fcc Co
functional: PBEsol
stiffness matrix element C12: 199.2 GPa
stiffness matrix element C44: 165.5 GPa
maximum spin magnetic moment on a single atom: 1.618 μB
Poisson's ratio from the Hill-averaged bulk and shear moduli: 0.296
longitudinal sound velocity v_l (polycrystalline): 6.497 km/s
S-wave velocity of the polycrystalline material: 3.498 km/s
measured: C12 = 160 GPa (298 K), C44 = 92 GPa (298 K), Poisson's ratio = 0.337 (β (fcc), 298 K); Co (P63/mmc): longitudinal speed of sound = 5.73 km/s (polycrystal); Co (cubic close-packed (fcc), nanocrystalline, Fm-3m): ordered moment = 1.8 μB (film, 21.6 nm, for Co, 300 K, SQUID magnetometry); Co (fcc + hcp): transverse speed of sound = 2.98 km/s (polycrystal, cast, mixed 33% fcc and 67% hcp)

SrCaHf2O6 in P4/mmm
functional: r²SCAN
E_f: -3.55 eV per atom